Simulation summary

When cubic aluminum antimonide (space group F-43m, cubic) is calculated with PBEsol on HSE06 bands + SOC, the mean mobility of electrons over crystal directions at 300 K is 344.4 cm²/Vs, the average electron mobility in the strained plane at 300 K is 344.4 cm²/Vs, the μ_e at 300 K (⊥ strained plane) is 344.4 cm²/Vs, the hole mobility at 300 K averaged over x, y and z is 463.7 cm²/Vs, the hole mobility at 300 K averaged over directions in the strained plane is 463.7 cm²/Vs and the hole drift mobility perpendicular to the plane of strain (T = 300 K) is 463.7 cm²/Vs. When AlSb (F-43m) is measured, the electron mobility is 200 cm²/(V s) (295 K, Hall mobility) and the hole mobility is 450 cm²/(V s) (8.9e+14 carriers per cm³, 295 K, Hall mobility, room-temperature Hall measurement).
We ran HSE06@PBE on InI (space group Cmcm) and found that its calculated bandgap energy is 1.7 eV.
We ran AM05 on cubic LuPd2Sn (space group Fm-3m, cubic) and found that its density of states within about 0.2 eV of the Fermi energy is 0.439 states/eV per atom and its mean carrier speed at the Fermi energy is 5.816 10⁵ m/s.
We ran LDA on rock-salt ScSb (space group Fm-3m) (-0.5% biaxial strain in the (110) plane) and found that its density of states within about 0.2 eV of the Fermi energy is 0.185 states/eV per atom and its mean carrier speed at the Fermi energy is 6.821 10⁵ m/s.
We ran PBE0@PBE on rock-salt BaO (space group Fm-3m) and found that its calculated lowest direct bandgap is 4.085 eV. When it is measured, the smallest direct gap is 3.98 eV (NaCl type, single crystal, 2 K, direct gap at X point).
When rock-salt MgSe (space group Fm-3m) is calculated with PBEsol, the mass density is 4.243 g/cm^3, the average nearest-neighbor distance is 2.724 Å, the unit-cell parameter a is 5.448 Å and the Mg-site bond length averaged over the 6 nearest neighbours is 2.724 Å. Measurements on MgSe (Fm-3m) find a density of 4.21 g/cm³ (rock salt) and a = 5.462 Å (rock salt).
We ran LDA on tetragonal W2Ge3 (space group I4/mmm, tetragonal) and found that its density of states within about 0.2 eV of the Fermi energy is 0.503 states/eV per atom.
When Mg2SiGeO6 (space group R3) is calculated with PET-OMAD-S (machine-learned potential), the atomic volume is 9 Å3/atom.
We ran PBEsol on rocksalt calcium sulfide (biaxially strained by -1.6% in the (111) plane) and found that its unit-cell parameter a is 5.594 Å, its mass density is 2.739 g/cm^3, its average nearest-neighbor distance is 2.797 Å, its shortest S–X distance (X in the first shell) is 2.797 Å, its longest S–X distance (X = first-shell neighbor) is 2.797 Å and its strain along the (111) plane normal is 1.166 %. Measurements on unstrained CaS (Fm-3m) find a = 5.69 Å (powder, X-ray diffraction). Measurements on unstrained CaS (oldhamite, Fm-3m) find a density of 2.602 g/cm³ (at STP).
We ran GFN1-xTB (tight binding) on B1 lead selenide (biaxially strained by -1.5% in the (111) plane) and found that its atomic volume is 26 Å3/atom. When unstrained PbSe (Fm-3m) is measured, the volume is 28.45 Å³/atom (120 K, diffraction).
When zincblende aluminum arsenide (uniaxial [110] strain of +3%) is calculated with GW (G0W0@PBE), the calculated bandgap energy is 1.8 eV. Experimentally, unstrained AlAs (F-43m) has a band gap of 2.16 eV (approximate).
When NaCl-type lithium iodide is calculated with PBEsol+SOC, the calculated bandgap energy is 3.8 eV. In the lab, it shows a band gap of 6.0 eV.